Within GLLB-SC, Cd1 Mg3 O4 (Cm) (at 6 GPa) is found to have an average electron effective mass of 0.42 mₑ.
Within PET-OMat-S (machine-learned potential), Ni2 Ti1 Zr1 (Pm) (remark: doubtful) is found to have an atomic volume of 15 Å^3/atom.
half-Heusler TiFeSb was studied in DFT-PBE (remark: doubtful), where its N(E) within ~0.2 eV of EF equals 0.654 states/eV per atom, its mean Fermi velocity ⟨vF⟩ equals 2.741 10⁵ m/s, its near-EF spin polarization equals -77.72 %, its modulus of rigidity (Hill average) equals 56.41 GPa, its Young's modulus (Voigt–Reuss–Hill average) equals 144.3 GPa and its elastic constant C11 equals 187.4 GPa.
Ge1 Si1 (P63/mmc) was studied in GFN1-xTB (tight binding), where its atomic volume equals 19 Å^3/atom.
Within MACE-MPA-0 (machine-learned potential), Ca2 O6 Si1 Ti1 (P4/mmm) is found to have a modulus of rigidity (Hill average) of 126.3 GPa, a Young's modulus (Voigt–Reuss–Hill average) of 311.4 GPa, an elastic constant C11 of 386.0 GPa, an elastic constant C12 of 101.7 GPa, an elastic constant C13 of 114.8 GPa and an elastic constant C33 of 319.7 GPa. When Ca2 O6 Si1 Ti1 (Fm-3m) is measured, the shear modulus is 109 GPa (ultrasonic interferometry).
M-type LuTaO4 (-0.5% biaxial strain in the (010) plane) was studied in DFT-PBE, where its longest Lu bond length in the first coordination shell equals 2.430 Å and its strain along the (010) plane normal equals 0.377 %.
Within DFT (r2SCAN), Al1 C1 Ta1 W1 (R3m) (remark: doubtful: it includes the strain energy of another functional's geometry) is found to have a formation energy of -0.2 eV per atom.
Cu1 F1 P1 Sn1 (P4/mmm) was studied in CHGNet 0.3.0 (machine-learned potential), where its elastic constant C44 equals 0.66 GPa, its Voigt-Reuss-Hill Poisson ratio ν_VRH equals 0.404, its polycrystalline P-wave velocity equals 4.116 km s⁻¹, its polycrystalline transverse sound velocity equals 1.649 km s⁻¹ and its Debye temperature from elastic constants equals 211.6 K.
defect chalcopyrite ZnIn2Se4 (+1% biaxial strain in the (001) plane) was studied in DFT-PBEsol (remark: without LO-TO splitting), where its highest Γ-point phonon frequency equals 212 cm⁻¹.
Within DFT-PBEsol, Hg2 Mg1 Se2 Te1 (Immm) is found to have a N(E) within ~0.2 eV of EF of 0.376 states/eV per atom.
Within EAM (force field), γ-TiCu (P4/nmm) (at 4 GPa) is found to have an atomic volume of 14 Å^3/atom. In the lab, TiCu (P4/nmm) at ambient pressure shows a volume of 14.22 Å³/atom (diffraction).
L10 MgIn (-1% biaxial strain in the (110) plane) was studied in AM05, where its lowest optical phonon frequency at Γ (imaginary shown as negative) equals 146.8 cm⁻¹.
Within GFN1-xTB (tight binding), As1 Ga3 P2 (Imm2) (+1.2% uniaxial strain along [001]) is found to have an elastic strain energy of 0.699 meV/atom and a uniaxial stress (+ tensile, − compressive) of 0.828 GPa.
Within DFT-PBEsol, GeSiO4 (I41md) is found to have a lattice parameter a of 6.096 Å, a lattice parameter c of 5.576 Å, a mass per unit volume of 5.280 g/cc, an avg. NN distance rNN of 1.791 Å, a min. Si–1NN distance of 1.767 Å and a longest Si bond length in the first coordination shell of 1.861 Å.
Within HSE06@PBE, HfPtS4 (P2/m) is found to have a computed electronic band gap of 1.3 eV.
zinc blende HfC (F-43m) was studied in DFT (LDA), where its modulus of rigidity (Hill average) equals 22.85 GPa, its Young's modulus (Voigt–Reuss–Hill average) equals 65.66 GPa, its elastic constant C11 equals 180.3 GPa, its elastic constant C12 equals 170.0 GPa and its elastic constant C44 equals 53.92 GPa. In experiments on HfC (B1 NaCl, Fm-3m), the shear modulus is 195 GPa (298 K). In experiments on HfC (Fm-3m), the Young's modulus is 410 GPa (reference value at or below room temperature).
zinc blende ZnTe (+2% biaxial strain in the (111) plane) was studied in DFT (LDA), where its elastic strain energy equals 6.773 meV/atom and its average of the two in-plane principal stresses (tension taken as positive) equals 2.186 GPa.
Within DFT-PBEsol, PbSrTiSnO6 (P4/mmm) (on the lattice of PbSrZrSnO6) is found to have an avg. NN distance rNN of 2.193 Å and an average of the 6 shortest interatomic distances from the Ti site of 2.024 Å.
Within DFT (r2SCAN), YLaSiGeO7 (P1) (+1.2% biaxial strain in the (010) plane) is found to have an average electron effective mass of 0.51 mₑ.
O2 Sn1 Zn1 (P4mm) was studied in PBE+D3(BJ) (remark: doubtful: the cell is unstable against strain in DFT), where its elastic constant C11 equals 90.45 GPa, its elastic constant C12 equals 83.82 GPa, its elastic constant C13 equals 9.53 GPa, its elastic constant C33 equals 20.30 GPa, its elastic constant C44 equals -5.18 GPa and its modulus of rigidity (Hill average) equals 12.53 GPa.
C1 N1 Nb1 Ta1 (P4/mmm) was studied in DFT (r2SCAN), where its atomic volume equals 11 Å^3/atom.
thiospinel CuIr2S4 (Fd-3m) was studied in rVV10 (remark: doubtful), where its N(E) within ~0.4 eV of EF equals 0.506 states/eV per atom.
Within PET-OMat-S (machine-learned potential), Al6 Cu2 Pt1 (P-3m1) is found to have a K0 of 102 GPa.
Within DFT-PBE, Sr2FeOsO6 (I4/mmm) is found to have a lattice parameter a of 5.632 Å, a lattice parameter c of 7.948 Å, a mass per unit volume of 6.814 g/cc and an avg. NN distance rNN of 2.136 Å.
Hf2 Lu1 Na1 O6 (Pmm2) was studied in DFT-PBE, where its average electron effective mass equals 0.44 mₑ.
Si3Ge (P-4m2) was studied in MACE-MPA-0 (machine-learned potential), where its K0 equals 80 GPa.
A 2D sheet of Br1 I1 Ni1 (on the lattice of NiClI) was studied in DFT-PBEsol, where its highest spin moment of any atom equals 1.216 μB.
C2 Cd2 Co3 Ni3 (P-4m2) was studied in DFT (r2SCAN), where its N(E) within ~0.2 eV of EF equals 0.641 states/eV per atom.
Within HSE03, a 2D sheet of S1 Se3 Sn4 Te4 (+1% biaxial strain in its plane) (remark: doubtful: the step to a band edge, which was taken from another method's bands, may not hold here) is found to have a WF of 5.7 eV.
Within MS2, Zr2NSe (P4/mmm) (on the lattice of Zr2NS) is found to have a N(E) within ~0.2 eV of EF of 0.522 states/eV per atom and a mean Fermi velocity ⟨vF⟩ of 7.798 10⁵ m/s.
Within DFT-PBEsol, S1 Se1 Zn2 (P3m1) (+1% biaxial strain in the (11-20) plane) is found to have an atomic volume of 21 Å^3/atom.
Within CHGNet 0.3.0 (machine-learned potential), ZrO2 (P42/nmc) (-2.4% biaxial strain in the (001) plane) is found to have an elastic strain energy of 17.70 meV/atom and an average of the two in-plane principal stresses (tension taken as positive) of -10.48 GPa.